DFT results

## β-Y2Si2O7, +1.5% uniaxial strain along [010], other dimensions held
MACE-MPA-0 (machine-learned potential) results
E(ε) − E(0): 1.718 meV/atom
σ_uniaxial (tensile > 0): 2.751 GPa

## SiH [P-3m1]
GW (G0W0@PBE) results
computed band gap Eg: 3.05 eV

## GeSi5N8 [No. 6], +2.4% biaxial strain in the (010) plane
MACE-MPA-0 (machine-learned potential) results
V/N: 11.3 A^3/atom

## Fe3Si [No. 225]
MACE-MPA-0 (machine-learned potential) results
lowest ω_opt(Γ) (< 0 if imaginary): 191.6 cm^-1

## HfTi3Si4 [No. 6]
LAK results
average DOS within approximately ±0.2 eV of the Fermi level: 0.242 states/eV per atom

## zinc-blende SiGe [F-43m], -1.6% biaxial strain in the (110) plane
GFN1-xTB (tight binding) results
lowest ω_opt(Γ) (< 0 if imaginary): 338.0 cm^-1

## SnSi3O8 [No. 156]
rigid-ion Morse (force field) results
lowest ω_opt(Γ) (< 0 if imaginary): -169.3 cm^-1

## Fe5Zn3Cr4O16 [No. 21]
PBE+U results
net spin moment: 0.14 μB/atom

## GaAlNSb [No. 156]
PET-OMAD-S (machine-learned potential) results
V/N: 17.5 A^3/atom

## LiSrMn2F11 [No. 140]
PBE+U results
E_form: -2.91 eV per atom

## L10 AuCu, +2% biaxial strain in the (001) plane
PBE results
remark: doubtful: the k-mesh, or the interpolation on it, may be too coarse
unit cell dimension a: 2.958 Å
cell length c: 3.451 Å
first-shell Cu bond distance (max.): 2.958 Å
out-of-plane strain ε⊥ for the (001) orientation: -3.224 %
measured: unstrained AuCu (P4/mmm): a = 2.8, c = 3.67 Å (X-ray diffraction)

## In4S3Se3 [No. 10], -1.5% biaxial strain in the (001) plane
PBE+D3(BJ) results
E(ε) − E(0): 4.284 meV/atom
mean in-plane stress (negative in compression): -1.942 GPa

## GaS, nanosheet, on the lattice of GaSe
LDA results
electron affinity: 4.59 eV

## Cu2InScO4 [No. 162]
MACE-MPA-0+D3(BJ) (machine-learned potential) results
shear modulus (VRH average): 34.01 GPa
VRH Young's modulus: 93.94 GPa
frequency of the highest optical mode at Γ in the computed cell: 705.2 cm^-1
energy relative to the P-3m1 ordering: 28.52 meV/atom
isotropic Poisson ratio (VRH): 0.381
longitudinal wave speed cL in a polycrystal: 5.720 km s⁻¹

## Cs2LiSbI6 [No. 225], -1.5% biaxial strain in the (001) plane
SevenNet-0 (machine-learned potential) results
V/N: 44.1 A^3/atom

## KV6O15F [No. 38]
PBE+U results
net spin moment: 0.00 μB/atom